Calculated properties

crystal; symmetry; functional; shear modulus μ [GPa]; Young's modulus E [GPa]; lab value
Ge2 O7 Sc2; P-1; DFT-r2SCAN; 59; 158; -
Bi4 Pb5; C2/m; r2SCAN+rVV10; 10; 27; -
Gd2 Ni1 Rh1; Pmc21; DFT-r2SCAN; 25; 69; -
B36 Hf1 Sc17; R-3m; DFT-r2SCAN; 207; 462; -
BiAsTe3; P21/m; r2SCAN+rVV10; 14; 37; -
Sc5AsSe4; I4/m; DFT-r2SCAN; 49; 123; -
Sc5Sn2Bi2; Cmce; r2SCAN+rVV10; 39; 99; -
Na2 Ni3 O5; C2/m; r2SCAN+U; 86; 215; -
Ba1 O4 Sm2; Pnma; DFT-r2SCAN; 56; 143; -
Fe2 Ga1 Ni2; R-3m; DFT-r2SCAN; 56; 153; -
spinel MgSc2Se4; Fd-3m; DFT-r2SCAN; 23; 63; -
Co1 Ge1 Nb4; P4/mcc; DFT-r2SCAN; 106; 269; -
Hf1 Pt1 Zn2; F-43m; DFT-r2SCAN; 24; 67; -
As1 Te3; R-3m; DFT-r2SCAN; 12; 33; -
Cs2NaInF6; Fm-3m; DFT-r2SCAN; 22; 56; -
Ga1 Gd1 Ni2; Pna21; DFT-r2SCAN; 41; 111; -
Co2 Ge1 In2 O8; C2/m; DFT-r2SCAN; 72; 192; -
S2 Sc4 Se1; R-3m; DFT-r2SCAN; 47; 120; -
Ca2 Rh12 Sn7; P-6; DFT-r2SCAN; 22; 64; -
MgIn2GeO6; R3; DFT-r2SCAN; 87; 222; -
BaSn3; P63/mmc; DFT-r2SCAN; 16; 40; -
Bi1 Cl5 Hg4 S2; P21; r2SCAN+rVV10; 9; 24; -
Ca2 F1 N1; R-3m; DFT-r2SCAN; 48; 120; -
Al2 Ge1 Sc1; I4/mmm; DFT-r2SCAN; 71; 169; -
Ga1 Mg2 Rh3; Cmmm; DFT-r2SCAN; 82; 208; -
Cd24 Mn1 O32 Zn7; Cm; DFT-r2SCAN; 20; 56; -
theta-CuAl2; I4/mcm; DFT-r2SCAN; 44; 116; shear modulus 41.4 GPa (4.2 K, ultrasonic pulse-echo), Young's modulus 109.9 GPa (theta phase, 4.2 K, pulse-echo-overlap ultrasound)
ScIr3B; Pm-3m; r2SCAN+rVV10; 136; 349; -
arsenopyrite-type FeAsSe; -; DFT-r2SCAN; 112; 263; -
B1 N3 Zr4; C2/m; DFT-r2SCAN; 163; 396; -
As1 Li1 Ni1 O4; Pnma; DFT-r2SCAN; 61; 153; -
Al3 La1 Pt2; C2/m; DFT-r2SCAN; 45; 121; -